MgScInS4 (space group Imma, No. 74); LDA; computed largest E_g near the Fermi energy: 0.522 eV; computed gap between the highest occupied and lowest unoccupied levels: 0.522 eV
CuHg2BS4 (space group I-4, No. 82), Al substitutional on Hg (site 1 of 2), 1 in 8; HSE06 (remark: doubtful: the k-mesh, or the interpolation on it, may be too coarse); computed largest E_g near the Fermi energy: 1.180 eV
orthorhombic AgCNS (space group Pnnm, No. 58); HSE12; computed largest E_g near the Fermi energy: 3.826 eV; computed gap between the highest occupied and lowest unoccupied levels: 3.826 eV; vs measured: AgCNS (C2/c): band gap 3.4 eV (powder, nanostructure, diffuse reflectance)
cubic double perovskite Ba2UZnO6; HISS; computed largest E_g near the Fermi energy: 4.529 eV; computed gap between the highest occupied and lowest unoccupied levels: 4.529 eV
Ag2S2O7 (space group P-1), Se substituting for O (site 4 of 7), 3.57% Se; DSH; computed largest E_g near the Fermi energy: 5.204 eV; computed gap between the highest occupied and lowest unoccupied levels: 5.204 eV
Ca2AgO6I (space group R3, No. 146), neutral vacancy on the Ca sublattice (site 2 of 2), 30-atom cell; LC-ωPBE (remark: doubtful); computed largest E_g near the Fermi energy: 3.742 eV
ScTaO4 (space group Pmn21, No. 31), P substitutional on O (site 2 of 4), 1 in 16; r2SCAN+D3(BJ)-ATM (remark: doubtful); computed largest E_g near the Fermi energy: 1.175 eV
ScSbO4 (space group P21/c, No. 14); r2SCAN; computed largest E_g near the Fermi energy: 2.995 eV; computed gap between the highest occupied and lowest unoccupied levels: 2.995 eV
Hf2Ni2AlSb (space group Fdd2, No. 43), Sc substitutional on Hf, 1 in 8; r2SCAN; computed largest E_g near the Fermi energy: 0.564 eV; computed gap between the highest occupied and lowest unoccupied levels: 0.000 eV
CdIn2O4 (space group I41/amd); OFR2; computed largest E_g near the Fermi energy: 1.032 eV; computed gap between the highest occupied and lowest unoccupied levels: 1.032 eV
Ba2WO5 (space group Pnma), Ca substituting for Ba (site 1 of 2), 1 in 8; DD-RSH-CAM; computed largest E_g near the Fermi energy: 5.234 eV; computed gap between the highest occupied and lowest unoccupied levels: 5.234 eV; vs measured: undoped Ba2WO5 (Pnma): band gap 3.9 eV (powder, UV-vis diffuse reflectance)
Rb4AuBr3 (space group Cmmm, No. 65), neutral vacancy on the Br sublattice (site 1 of 2), 32-atom cell; PBEsol; computed largest E_g near the Fermi energy: 2.726 eV; computed gap between the highest occupied and lowest unoccupied levels: 0.000 eV